DFT results

crystal; space group; system; method; remark; result; experiment
YSc4N5; R-3m; +0.8% biaxial strain in the (10-10) plane; DFT (PBEsol); -; strain component in the direction normal to (10-10) -0.390 %; -
Al3B5N8; Pm; at 1 GPa; PBE+D3(BJ); -; average electron effective mass 1.18 m_e; -
aluminum nitride; -; -; PBEsol+D3(BJ); -; lowest ω_opt(Γ) (< 0 if imaginary) 234.3 cm⁻¹; -
Zr2AgC; P6_3/mmc; on the lattice of Zr2InC; DFT-LDA; -; electronic DOS in a window of about ±0.2 eV centered on the Fermi energy 0.841 states/eV per atom; -
α-gallium; -; -0.5% biaxial strain in the (100) plane; LAK; -; "electronic DOS in a window of about ±0.2 eV centered on the Fermi energy 0.192 states/eV per atom; mean Fermi velocity ⟨vF⟩ 8.346 10⁵ m/s"; -
Ti3Cr2Mn7; P-3m1; -; DFT (PBE); -; maximum local spin moment 2.010 μB; -
TaNbP2; Cm; +1.6% biaxial strain in the (010) plane, other dimensions held; PET-OMat-S (machine-learned potential); -; "strain energy 10.91 meV/atom; average in-plane stress (tensile positive) 6.535 GPa"; -
Pb3C2Ge; P3m1; -; DFT-LDA; -; heat of formation 1.25 eV/atom; -
SnSi5C6; R3; -; revTPSS; -; directional harmonic mean hole mass ⟨1/mh*⟩⁻¹ 0.631 m_e; -
PtZn2; Fm-3m; -; PBE+SOC; -; "electronic DOS in a window of about ±0.2 eV centered on the Fermi energy 0.306 states/eV per atom; mean Fermi velocity ⟨vF⟩ 9.795 10⁵ m/s"; -
TiSi5C6; P31m; -; PET-OMat-S (machine-learned potential); -; heat of formation -0.18 eV/atom; -
ScYAl2N4; Pm; -; DFT (PBE); -; atomic volume 13.1 Å^3/atom; -
NaBiZr2O6; R3; -; r2SCAN meta-GGA; -; "calculated density 6.204 g/cm^3; average nearest-neighbour interatomic distance 2.116 Å; lattice parameter along the a axis 5.731 Å; c-axis length 14.41 Å; mean first-shell distance at the Zr site 2.081 Å"; -
Pb2HfSnO6; P4mm; at 10 GPa; DFT (PBE); doubtful; c-axis length 8.154 Å; -
MgCdZnTe3; P3m1; -; DFT (PBE); -; average electron effective mass 0.11 m_e; -
rock-salt AgBr; Fm-3m; at 4 GPa; r2SCAN meta-GGA; -; melting temperature Tm 769.1 K; AgBr (Fm-3m) at ambient pressure: melting point 705 K (compiled value)
TaWC2; P4/mmm; +1.5% biaxial strain in the (001) plane, other dimensions held; DFT (PBE); -; "electronic DOS in a window of about ±0.2 eV centered on the Fermi energy 0.412 states/eV per atom; mean Fermi velocity ⟨vF⟩ 8.127 10⁵ m/s"; -
PtIrGeSi; Pmn2_1; -; PET-OMat-S (machine-learned potential); -; "Hill-averaged shear modulus GH 81.85 GPa; Hill Young's modulus EH 213.3 GPa"; -
YScO3; P3m1; -; r2SCAN meta-GGA; doubtful: it includes the strain energy of another functional's geometry; heat of formation -3.80 eV/atom; -
CoNiGeSi; Pm; -; DFT (PBE); -; atomic volume 12.8 Å^3/atom; -
Hf2Ti2VN5; C2/m; -1% biaxial strain in the (001) plane; MACE-MPA-0 (machine-learned potential); -; "strain energy 3.176 meV/atom; average in-plane stress (tensile positive) -4.944 GPa"; -
In4Al2N4AsP; Cm; -; r2SCAN meta-GGA; -; heat of formation -0.36 eV/atom; -
Mg2ZnSTe2; P3m1; -; DFT (PBE); -; atomic volume 29.2 Å^3/atom; -
Li2MgTl; Fm-3m; -; DFT (PBEsol); -; "electronic DOS in a window of about ±0.2 eV centered on the Fermi energy 0.304 states/eV per atom; mean Fermi velocity ⟨vF⟩ 10.16 10⁵ m/s"; -